First-principles data

According to LDA, Cl2 I2 Pb1 Sn1 (P1̄) has a calculated band gap E_g of 2.09 eV. At the r²SCAN level, As1 Ga3 P3 Sb1 (R3m) shows a density of states within about 0.2 eV of the Fermi energy of 0.317 states/eV per atom. At the r2SCAN+D3(BJ)-ATM level, RbTlO (rubidium thallium oxide) (R3m) shows a cell volume per atom of 23.8 Å3/atom. According to PBEsol0, Al1 In6 P6 Sb1 (R3m) has a cell volume per atom of 25.3 Å3/atom. At the r2SCAN+rVV10 level, intermetallic AuZn (P6̄m2) (using the AuAl cell parameters) (remark: doubtful) shows a ⟨v_F⟩ of 10.03 10⁵ m/s. At the Stillinger-Weber (force field) level, wurtzite cadmium sulphide (uniaxially strained by +3% along [0001]) shows a cell volume per atom of 25.3 Å3/atom. When unstrained CdS (P63mc) is measured, the volume is 25.12 Å³/atom (diffraction). According to r2SCAN+SOC, intermetallic TiTaCu₂ (P6̄m2) (remark: doubtful) has a ⟨v_F⟩ of 2.546 10⁵ m/s. According to HSE06, ordered Cd₀.₇₅Zn₀.₂₅Se (P4̄3m) has a calculated band gap E_g of 1.70 eV. According to r2SCAN+rVV10, molybdenum dinitride (P6₃/mmc) (uniaxially strained by -1.2% along [112̄0]) has an energy relative to the unstrained structure of 2.157 meV per atom and a stress along the uniaxial loading direction (positive for tension) of -5.852 GPa. At the GFN1-xTB (tight binding) level, ordered Ga₀.₅Al₀.₅As (P3m1) shows a cell volume per atom of 22.8 Å3/atom. At the r²SCAN level, MgSn3 (Pm-3m) (remark: doubtful) shows a density of states within about 0.2 eV of the Fermi energy of 0.470 states/eV per atom and a ⟨v_F⟩ of 8.487 10⁵ m/s. According to vdW-DF-cx, Cd1 Hg1 Se2 Te2 Zn2 (P2) has a cell volume per atom of 29.0 Å3/atom. According to WC, K₂AgSb (potassium silver antimonide) (Cmcm) has a cell volume per atom of 33.1 Å3/atom. In the lab, K2AgSb (C2221) shows a volume of 33.97 Å³/atom (diffraction). At the GAM level, Tl2HSeBr (P21/m) (+2.4% biaxial strain in the (001) plane, other dimensions held) shows a calculated minimum direct band gap of 1.641 eV. At the PBEsol level, Pt3Cd (Pm-3m) (-0.8% biaxial strain in the (001) plane) shows a softest optical mode frequency at q = 0 (negative if unstable) of 114.8 cm^-1. At the HSEsol level, NiSn (P63/mmc) (-0.75% uniaxial strain along [0001]) shows a cell volume per atom of 16.3 Å3/atom. When unstrained NiSn (P63/mmc) is measured, the volume is 18.18 Å³/atom (diffraction). According to optPBE-vdW, MgCd3SeTe3 (Amm2) has a m_e* of 0.07 m_e. According to HSE06, CsRb₂Br₃ (cesium rubidium bromide) (P3̄m1) has an enthalpy of formation of -1.94 eV per atom. At the PBEsol level, IrSnTe (iridium tin telluride) (P2₁/c) (remark: without LO-TO splitting) shows a highest optical phonon frequency at Γ of 225 cm^-1. According to HSE06, Cs₂BaH₄ (cesium barium hydride) (I4/mmm) has a calculated minimum direct band gap of 3.438 eV. According to HSE06, Ba₄Ca₃ScSb₄ (barium calcium scandium antimonide) (I4̄2m) (remark: doubtful: the average over energy may be far from the value at the Fermi level itself, and can even change the other way) has a density of states within about 0.4 eV of the Fermi energy of 0.968 states/eV per atom. According to vdW-DF3-opt1, MgLi2SbS4 (I-42m) has a density of states within about 0.2 eV of the Fermi energy of 0.418 states/eV per atom. At the HSE06 level, ordered Sn₀.₂₅Ge₀.₁₂₅Si₀.₆₂₅ (P4̄2m) (uniaxially strained by +3% along [110]) shows a calculated minimum direct band gap of 0.637 eV. According to SCAN, Ca2Pd4SiGeAs2 (Amm2) (remark: doubtful: it includes the strain energy of another functional's geometry) has an enthalpy of formation of -0.86 eV per atom.